gallium(II) selenide (Cm, No. 8); HSE06+D3(BJ); bulk modulus: 37 GPa [experiment: GaSe (P-6m2): bulk modulus 34 GPa (give or take 2, by compression)]
Ca-Sc-Cu-Ga compound CaScCu$_2$Ga$_2$ (P-3m1, No. 164); DFT-PBEsol; bulk modulus: 72 GPa
In$_3$GaAs$_2$Sb$_2$ (Amm2, No. 38); GAM; bulk modulus: 36 GPa
sodium thallium bromide NaTl$_3$Br$_4$ (Cmmm, No. 65); MACE-MPA-0 (machine-learned potential); bulk modulus: 19 GPa
Pt-Au compound Pt$_4$Au$_5$ (I4/mmm, No. 139); EAM (force field); bulk modulus: 151 GPa
Pd2Au8Ag (C2/m); PET-MAD-S 1.6 (machine-learned potential); bulk modulus: 120 GPa
Cs$_3$RbTe$_2$Cl$_8$Br$_4$ (P-4m2, No. 115); PET-MAD-S 1.6 (machine-learned potential); bulk modulus: 12 GPa
scandium rhodium copper silicide ScRhCuSi$_2$ (I-4m2, No. 119); DFT-PBEsol; bulk modulus: 152 GPa
LaScO3 (R-3); DFT-HSE06; bulk modulus: 139 GPa
Sn2TeSeO10 (C2); MACE-MPA-0 (machine-learned potential); bulk modulus: 47 GPa
ordered GaP$_{0.5}$As$_{0.5}$ (P4/mmm, No. 123); MACE-MPA-0 (machine-learned potential); bulk modulus: 85 GPa
Hf-Ta-Fe compound HfTaFe$_4$ (F-43m, No. 216); DFT-PBEsol; bulk modulus: 204 GPa
Cs-Rb-Tl-Bi compound CsRbTlBi (Imm2, No. 44); PET-OMat-S (machine-learned potential); bulk modulus: 10 GPa
Fe-Co-Al compound Fe$_2$Co$_7$Al$_3$ (Immm, No. 71); EAM (force field); bulk modulus: 175 GPa
cesium copper silver oxide Cs$_4$CuAg$_3$O$_4$ (Fmm2, No. 42); MACE-MPA-0 (machine-learned potential); bulk modulus: 23 GPa
Sc-Ag-Zn-Cd compound Sc$_8$Ag$_4$ZnCd$_3$ (Fmm2, No. 42); PET-OMat-S (machine-learned potential); bulk modulus: 72 GPa
Cu$_2$CdSiSe$_2$Te$_2$ (Fmm2, No. 42); DFT-PBEsol; bulk modulus: 62 GPa
BaMgAsH (P4/nmm, No. 129); PET-OMat-S (machine-learned potential); bulk modulus: 37 GPa
gallium selenide Ga$_2$Se$_5$ (C2/m, No. 12); HSE06+D3(BJ); bulk modulus: 28 GPa
Pt-Ag compound Pt$_2$Ag$_5$ (C2/m, No. 12); EAM (force field); bulk modulus: 130 GPa
Cu-Ga compound Cu$_3$Ga (Pm-3m, No. 221); DFT-PBEsol; bulk modulus: 152 GPa
Mo-Co-Pt compound Mo$_2$Co$_3$Pt$_4$ (C2/m, No. 12); PET-OMat-S (machine-learned potential); bulk modulus: 231 GPa
Ca-Au-Bi compound Ca$_8$AuBi$_5$ (I-4, No. 82); DFT-PBEsol; bulk modulus: 37 GPa
La-Pd-Ag compound La$_3$Pd$_2$Ag (R-3c, No. 167); SevenNet-0 (machine-learned potential); bulk modulus: 58 GPa
LaYInGa (F-43m); MACE-MPA-0 (machine-learned potential); bulk modulus: 54 GPa
In$_6$NP$_3$As$_2$ (Cm, No. 8); GFN1-xTB (tight binding); bulk modulus: 59 GPa
hafnium aluminum silicide Hf$_2$AlSi$_2$ (Immm, No. 71); PET-OMat-S (machine-learned potential); bulk modulus: 138 GPa
Pd8Se7S (P1); PET-MAD-S 1.6 (machine-learned potential); bulk modulus: 107 GPa
cubic K$_2$LiAlH$_6$; DFT-HSE06; bulk modulus: 32 GPa
scandium hafnium tantalum oxide ScHfTaO$_6$ (P4$_2$nm, No. 102); MACE-MPA-0 (machine-learned potential); bulk modulus: 201 GPa
Ir-Zn compound Ir$_3$Zn$_7$ (C2/m, No. 12); MACE-MPA-0 (machine-learned potential); bulk modulus: 143 GPa
ordered In$_{0.2}$Ga$_{0.8}$Sb (I-4, No. 82); DFT-PBEsol; bulk modulus: 49 GPa